| Formula | Space group | Case | Method | Remark | Result | experimental value |
|---|---|---|---|---|---|---|
| pyrochlore lanthanum hafnium oxide | Fd-3m | - | PBE0@PBE | - | calculated minimum direct energy gap 6.873 eV | - |
| Ti2Nb2CN3 | Pmmm | - | PET-OMAD-S (machine-learned potential) | - | G_Hill 149.5 GPa; polycrystalline Young's modulus (Hill) 380.2 GPa | - |
| wurtzite SnC | P63mc | started as wurtzite | DFT (r2SCAN) | - | ΔE relative to P63mc -1.25 meV per atom | - |
| ordered Y3Ga0.5Al0.5C | P4/mmm | - | PET-OMat-S (machine-learned potential) | - | average volume per atom 23.1 Å^3/atom | - |
| MgZr2As3Cl | P4/mmm | - | MACE-MPA-0 (machine-learned potential) | - | C44 17.26 GPa; νH 0.277; longitudinal sound velocity vl (polycrystalline) 4.760 km s⁻¹; transverse elastic wave velocity in the polycrystal 2.642 km s⁻¹; Debye temperature (elastic) 311.1 K | - |
| monoclinic HfO2 | P21/c | -1.5% biaxial strain in the (100) plane | DFT (PBE) | doubtful | directional harmonic mean hole mass ⟨1/mh*⟩⁻¹ 2.418 m_0 | - |
| InSbSeTe2 | - | 2D sheet, in the BiSbSeTe2 lattice | revTPSS | doubtful | electron affinity (EA) 4.49 eV | - |
| zinc-blende gallium(III) nitride | F-43m | pressure: 3 GPa | PET-OMat-S (machine-learned potential) | - | average volume per atom 11.6 Å^3/atom | GaN (P63mc) at ambient pressure: volume = 11.52 Å³/atom (diffraction) |
| GeAs2STe3 | Imm2 | - | PET-OMat-S (machine-learned potential) | - | average volume per atom 27.6 Å^3/atom | - |
| RuO2 | P42/mnm | +1% uniaxial strain along [001] | GFN1-xTB (tight binding) | without LO-TO splitting | ω_max(Γ) 537 cm-1 | unstrained RuO2 (rutile, P42/mnm): highest zone-centre phonon = 716 cm⁻¹ (single crystal, B2g, highest of Raman-active modes only, Raman scattering) |
| RuCo7 | P4/mmm | - | DFT-LDA | - | magnetic moment per atom 1.03 μ_B/atom | - |
| LiLa2FeO6 | R-3 | (0001) plane strained biaxially by -1.2% | DFT (r2SCAN) | - | average volume per atom 11.0 Å^3/atom | - |
| TiNiCuLi | P4mm | - | PW91 | - | calculated band gap 0.00 eV | - |
| chalcopyrite copper gallium selenide | I-42d | -0.5% uniaxial strain parallel to [001] | PET-OMAD-S+D3(BJ) (machine-learned potential) | without LO-TO splitting | ω_max(Γ) 254 cm-1 | unstrained CuGaSe2 (I-42d): highest zone-centre phonon = 257 cm⁻¹ (polarised infrared reflectivity) |
| Mn2AuSi | P4/mmm | - | DFT-LDA | - | magnetic moment per atom 0.00 μ_B/atom | - |
| MnNiCl2I2 | Cm | +2.4% uniaxial strain parallel to [001] | PBE+D2 | - | magnetic moment per atom 1.16 μ_B/atom | - |